Computed values

RhNi4Al5 (No. 123) was studied in r²SCAN, where its e-ph resistivity at 300 K (I ∥ ab) equals 7.909 uOhm cm, its c-axis electron-phonon resistivity at 300 K equals 8.984 uOhm cm, its EPC constant λ equals 0.261 and its average distance an electron travels between collisions at 300 K equals 16.34 nm. Within r²SCAN, Ti4C3 (I4/mmm) is found to have an e-ph resistivity at 300 K (I ∥ ab) of 36.76 uOhm cm, a c-axis electron-phonon resistivity at 300 K of 29.98 uOhm cm, an EPC constant λ of 0.329 and an average distance an electron travels between collisions at 300 K of 6.566 nm. Within r²SCAN, Nb3Ni2 (No. 139) is found to have an e-ph resistivity at 300 K (I ∥ ab) of 22.30 uOhm cm, a c-axis electron-phonon resistivity at 300 K of 46.92 uOhm cm, an EPC constant λ of 0.614 and an average distance an electron travels between collisions at 300 K of 4.161 nm. AgLaZnIn2 (No. 107) was studied in r²SCAN, where its e-ph resistivity at 300 K (I ∥ ab) equals 19.00 uOhm cm, its c-axis electron-phonon resistivity at 300 K equals 31.42 uOhm cm, its EPC constant λ equals 0.466 and its average distance an electron travels between collisions at 300 K equals 7.074 nm. hafnium indium carbide (No. 166) was studied in r²SCAN, where its e-ph resistivity at 300 K (I ∥ ab) equals 9.174 uOhm cm, its c-axis electron-phonon resistivity at 300 K equals 44.14 uOhm cm, its EPC constant λ equals 0.193 and its average distance an electron travels between collisions at 300 K equals 16.38 nm. As measured, Hf2InC (P63/mmc) has a resistivity of 20 μΩ cm (polycrystal, 295 K) and a resistivity of 19 μΩ cm (300 K). Within r²SCAN, ScAlGe (No. 189) is found to have an e-ph resistivity at 300 K (I ∥ ab) of 124.6 uOhm cm, a c-axis electron-phonon resistivity at 300 K of 69.03 uOhm cm, an EPC constant λ of 0.649 and an average distance an electron travels between collisions at 300 K of 3.616 nm. Ag3In (No. 139) was studied in r²SCAN, where its e-ph resistivity at 300 K (I ∥ ab) equals 5.216 uOhm cm, its c-axis electron-phonon resistivity at 300 K equals 5.398 uOhm cm, its EPC constant λ equals 0.335 and its average distance an electron travels between collisions at 300 K equals 18.26 nm. Within r²SCAN, TaNb2Al (P4/mmm) is found to have an e-ph resistivity at 300 K (I ∥ ab) of 31.86 uOhm cm, a c-axis electron-phonon resistivity at 300 K of 25.74 uOhm cm, an EPC constant λ of 0.424 and an average distance an electron travels between collisions at 300 K of 5.491 nm. NiAs-type aluminum arsenide was studied in r²SCAN, where its e-ph resistivity at 300 K (I ∥ ab) equals 45.89 uOhm cm, its c-axis electron-phonon resistivity at 300 K equals 29.18 uOhm cm, its EPC constant λ equals 0.387 and its average distance an electron travels between collisions at 300 K equals 9.836 nm. Y4Ru3In (P4/mmm) (on the lattice of Sc4Ru3In) was studied in r²SCAN, where its e-ph resistivity at 300 K (I ∥ ab) equals 12.08 uOhm cm, its c-axis electron-phonon resistivity at 300 K equals 10.32 uOhm cm, its EPC constant λ equals 0.259 and its average distance an electron travels between collisions at 300 K equals 11.91 nm. Within GGA-PBEsol, Zn5AuCu2 (I4/mmm) (on the lattice of Pd5AuCu2) (remark: doubtful) is found to have an e-ph resistivity at 300 K (I ∥ ab) of 6.548 uOhm cm, an EPC constant λ of 0.406 and an average distance an electron travels between collisions at 300 K of 14.00 nm. rhodium (No. 194) ((0001) plane strained biaxially by -1%) was studied in GGA-PBEsol, where its e-ph resistivity at 300 K (I ∥ ab) equals 6.848 uOhm cm, its c-axis electron-phonon resistivity at 300 K equals 6.116 uOhm cm, its EPC constant λ equals 0.390 and its average distance an electron travels between collisions at 300 K equals 6.647 nm. Experiment gives unstrained Rh (Fm-3m) a resistivity of 4.5 μΩ cm (293 K, wrought metal) and an electron–phonon coupling constant of 0.27 (empirical, from tunnelling, Tc and specific heat). Experiment gives unstrained Rh (phase not stated) a resistivity of 4.3 μΩ cm (293 K, soft). Within GGA-PBEsol, Pd5InP (P4/mmm) is found to have an e-ph resistivity at 300 K (I ∥ ab) of 14.07 uOhm cm, a c-axis electron-phonon resistivity at 300 K of 8.384 uOhm cm, an EPC constant λ of 0.113 and an average distance an electron travels between collisions at 300 K of 28.49 nm. Within GGA-PBEsol, La3Te2S (No. 164) (P = 2 GPa) is found to have an e-ph resistivity at 300 K (I ∥ ab) of 33.43 uOhm cm, a c-axis electron-phonon resistivity at 300 K of 28.40 uOhm cm, an EPC constant λ of 0.361 and an average distance an electron travels between collisions at 300 K of 5.763 nm. ZrCuSn (P-6m2) (on the lattice of ZrCuGa) was studied in r²SCAN, where its e-ph resistivity at 300 K (I ∥ ab) equals 129.0 uOhm cm, its c-axis electron-phonon resistivity at 300 K equals 137.9 uOhm cm, its EPC constant λ equals 0.906 and its average distance an electron travels between collisions at 300 K equals 3.140 nm. WNi2Al (No. 123) was studied in r²SCAN, where its e-ph resistivity at 300 K (I ∥ ab) equals 16.56 uOhm cm, its c-axis electron-phonon resistivity at 300 K equals 28.08 uOhm cm, its EPC constant λ equals 0.623 and its average distance an electron travels between collisions at 300 K equals 4.456 nm. Ti2ZnAl3 (No. 194) (lattice fixed to that of Sc2ZnAl3) was studied in GGA-PBEsol, where its e-ph resistivity at 300 K (I ∥ ab) equals 67.06 uOhm cm, its c-axis electron-phonon resistivity at 300 K equals 53.42 uOhm cm, its EPC constant λ equals 0.271 and its average distance an electron travels between collisions at 300 K equals 4.257 nm. Within GGA-PBEsol, alpha-titanium (No. 194) (uniaxial ε_[0001] = +2%, ε⊥ = 0) is found to have an e-ph resistivity at 300 K (I ∥ ab) of 48.86 uOhm cm, a c-axis electron-phonon resistivity at 300 K of 45.85 uOhm cm, an EPC constant λ of 0.548 and an average distance an electron travels between collisions at 300 K of 2.756 nm. When unstrained Ti (P63/mmc) is measured, the electron–phonon coupling constant is 0.38 (empirical, from tunnelling, Tc and specific heat). When unstrained Ti (hcp (α), P63/mmc) is measured, the resistivity is 46.9 μΩ cm (single crystal, in the basal plane, 300 K). When unstrained Ti (hexagonal, P63/mmc) is measured, the resistivity is 48 μΩ cm (single crystal, along c, 298 K). Ti2NP (No. 160) was studied in GGA-PBEsol (remark: doubtful), where its e-ph resistivity at 300 K (I ∥ ab) equals 18.27 uOhm cm, its c-axis electron-phonon resistivity at 300 K equals 21.56 uOhm cm, its EPC constant λ equals 0.095 and its average distance an electron travels between collisions at 300 K equals 31.05 nm. Within r²SCAN, Hf4RhZn (No. 123) is found to have an e-ph resistivity at 300 K (I ∥ ab) of 21.03 uOhm cm, a c-axis electron-phonon resistivity at 300 K of 43.73 uOhm cm, an EPC constant λ of 0.339 and an average distance an electron travels between collisions at 300 K of 6.099 nm. ScNiGe (No. 189) was studied in r²SCAN, where its e-ph resistivity at 300 K (I ∥ ab) equals 38.63 uOhm cm, its c-axis electron-phonon resistivity at 300 K equals 17.92 uOhm cm, its EPC constant λ equals 0.286 and its average distance an electron travels between collisions at 300 K equals 5.951 nm. TiRu2RhAl2 (P4mm) was studied in r²SCAN, where its e-ph resistivity at 300 K (I ∥ ab) equals 9.028 uOhm cm, its c-axis electron-phonon resistivity at 300 K equals 7.165 uOhm cm, its EPC constant λ equals 0.167 and its average distance an electron travels between collisions at 300 K equals 18.55 nm. PtPd2Li (No. 123) was studied in r²SCAN, where its e-ph resistivity at 300 K (I ∥ ab) equals 13.33 uOhm cm, its c-axis electron-phonon resistivity at 300 K equals 9.544 uOhm cm, its EPC constant λ equals 0.377 and its average distance an electron travels between collisions at 300 K equals 10.08 nm. Within GGA-PBEsol, Ta4Ga2CN (P-3m1) (on the lattice of Ta4Al2CN) is found to have an e-ph resistivity at 300 K (I ∥ ab) of 17.32 uOhm cm, a c-axis electron-phonon resistivity at 300 K of 99.98 uOhm cm, an EPC constant λ of 0.366 and an average distance an electron travels between collisions at 300 K of 7.281 nm. WC-type vanadium nitride was studied in r²SCAN (remark: doubtful), where its e-ph resistivity at 300 K (I ∥ ab) equals 19.45 uOhm cm, its c-axis electron-phonon resistivity at 300 K equals 21.56 uOhm cm, its EPC constant λ equals 0.056 and its average distance an electron travels between collisions at 300 K equals 38.27 nm. When VN (Fm-3m) is measured, the electron–phonon coupling constant is 0.54 (by McMillan's formula, Coulomb parameter 0.11). When VN (NaCl type, Fm-3m) is measured, the resistivity is 85.9 μΩ cm (298 K). When VN (fcc, Fm-3m) is measured, the resistivity is 85 μΩ cm. Within r²SCAN, MgLaCu2Ge2 (No. 164) (lattice fixed to that of MgLaPd2Ge2) is found to have an e-ph resistivity at 300 K (I ∥ ab) of 28.40 uOhm cm, a c-axis electron-phonon resistivity at 300 K of 25.66 uOhm cm, an EPC constant λ of 0.418 and an average distance an electron travels between collisions at 300 K of 6.812 nm. Sr2Ir3Cu (R-3m) was studied in r²SCAN (remark: doubtful), where its e-ph resistivity at 300 K (I ∥ ab) equals 107.6 uOhm cm, its c-axis electron-phonon resistivity at 300 K equals 456.9 uOhm cm, its EPC constant λ equals 1.494 and its average distance an electron travels between collisions at 300 K equals 1.404 nm. Y2PtNi (No. 123) was studied in r²SCAN, where its e-ph resistivity at 300 K (I ∥ ab) equals 10.72 uOhm cm, its c-axis electron-phonon resistivity at 300 K equals 11.15 uOhm cm, its EPC constant λ equals 0.335 and its average distance an electron travels between collisions at 300 K equals 8.854 nm. Within GGA-PBEsol, Nb2AlC (R-3m) is found to have an e-ph resistivity at 300 K (I ∥ ab) of 27.33 uOhm cm, a c-axis electron-phonon resistivity at 300 K of 31.55 uOhm cm, an EPC constant λ of 0.532 and an average distance an electron travels between collisions at 300 K of 5.188 nm. As measured, Nb2AlC (P63/mmc) has a resistivity of 29 μΩ cm (300 K) and a resistivity of 39 μΩ cm (295 K). Within GGA-PBEsol, Mg3Cu4Al (No. 123) (lattice fixed to that of Mg3Rh4Al) is found to have an e-ph resistivity at 300 K (I ∥ ab) of 5.378 uOhm cm, a c-axis electron-phonon resistivity at 300 K of 6.668 uOhm cm, an EPC constant λ of 0.295 and an average distance an electron travels between collisions at 300 K of 18.31 nm. Within r²SCAN, Ti2AuC MAX phase is found to have an e-ph resistivity at 300 K (I ∥ ab) of 55.52 uOhm cm, a c-axis electron-phonon resistivity at 300 K of 47.66 uOhm cm, an EPC constant λ of 0.777 and an average distance an electron travels between collisions at 300 K of 2.966 nm. Within GGA-PBEsol, body-centered cubic tantalum ((111) plane strained biaxially by -1%) is found to have an e-ph resistivity at 300 K (I ∥ ab) of 12.42 uOhm cm, a c-axis electron-phonon resistivity at 300 K of 12.38 uOhm cm, an EPC constant λ of 0.956 and an average distance an electron travels between collisions at 300 K of 3.668 nm. Measurements on unstrained Ta (Im-3m) find a resistivity of 13 μΩ cm (293 K) and an electron–phonon coupling constant of 0.69 (empirical, from tunnelling, Tc and specific heat). Measurements on unstrained Ta (bcc, Im-3m) find a resistivity of 12.45 μΩ cm (298 K).